DFT results

Task: estimate the r²SCAN result for the V_{As}⁰ defect (site 1 of 5) in In₂Ga₄As₅Sb (P3m1) (calculated in a cell of 36 atoms).
Answer: mean outward displacement of first-shell atoms from the defect site -0.235 Å and maximum displacement of a host atom from its unrelaxed position 0.525 Å

Q: What does GGA-PBEsol give for ordered Hf₀.₂₅Zr₀.₂₅Ti₀.₅O₂ (P2) (remark: doubtful: it includes the strain energy of another functional's geometry)?
A: The ΔE_mix vs. P2/c HfTiO₄ and P2/c ZrTiO₄ is -0.071 meV/atom.

Task: estimate the GGA-PBEsol result for the (110) face of TiCrN₂ (P4/mmm) (film 4.2 angstroms in thickness).
Answer: electron work function 3.4 eV

Task: estimate the rVV10 result for Al substituting for Mo in 2H-MoS2 (P63/mmc) (1 in 8).
Answer: ΔE_sub 2.9 eV

Q: What does GGA-PBEsol give for In₃AlGa₂N₆ (Cm)?
A: The average distance d_avg from Ga to the 4 nearest atoms is 1.974 Å and the average distance d_avg from Al to the 4 nearest atoms is 1.947 Å.

Task: estimate the PBE+D3 result for MgGe2O5 (Pc) (remark: doubtful: it includes the strain energy of another functional's geometry).
Answer: formation energy from the elements -1.8 eV/atom

Experimentally, undoped TiO2 (phase not stated) has a band gap of 3.03 eV (300 K).
Task: estimate the WC result for the N_{O} defect (2-fold site) in TiO₂ (Pnma) (1-in-16 replacement).
Answer: computed largest E_g near the Fermi energy 1.285 eV and computed energy separation between the highest filled and lowest empty states 0.441 eV

Measurements on bulk MgSnN2 (alloy, Fm-3m) find a band gap of 2.3 eV.
Q: What does HSE03 give for the (11-20) surface of MgSnN2 (P3m1) (8.6 Å film)?
A: The computed bandgap is 0.9 eV.

Task: estimate the PET-OMat-S+D3(BJ) (machine-learned potential) result for WSSe (P-3m1).
Answer: mean atomic volume 19 Å^3/atom

Q: What does GGA-PBEsol give for the (110) face of ordered Cs₀.₅Na₀.₅Au (P4/mmm) (film 8.3 angstroms in thickness)?
A: The electron work function is 3.0 eV.

Q: What does GGA-PBEsol give for the (110) surface of NaHS (P21/m) (8.7 Å film)?
A: The E_vac − E_CBM is 1.8 eV.

As measured, Sn (phase not stated) has a mean surface energy of 0.685 J/m² (at high temperature, zero creep).
Q: What does GGA-PBE give for the (111) face of fcc Sn (film 13.7 angstroms in thickness)?
A: The surface energy γ is 0.3 J/m^2.

Task: estimate the GGA-PBE result for a film with its surfaces parallel to the (111) planes of NiAs₂ (thickness ~10 Å, Sb replacing the outermost As atoms).
Answer: electron work function 4.4 eV

Q: What does GGA-PBE give for the (112̄0) face of AlBN₂ (R3m) (film 5.7 angstroms in thickness)?
A: The ionisation energy is 5.2 eV.

Q: What does TPSS give for TaNbO₅ (Pm)?
A: The computed largest E_g near the Fermi energy is 1.804 eV and the computed energy separation between the highest filled and lowest empty states is 1.804 eV.

Experimentally, bulk NiSi (Pnma) has a band gap of 0 eV (metallic, no gap).
Task: estimate the GGA-PBEsol result for the (001) face of MnP-type NiSi (Pnma) (film 8.4 angstroms in thickness).
Answer: computed bandgap 0.0 eV